| formula | expt. | theory | volume per atom [Å3/atom] |
|---|---|---|---|
| CsCl-type RuHf | volume = 16.77 Å³/atom (diffraction) | r2SCAN | 16.8 |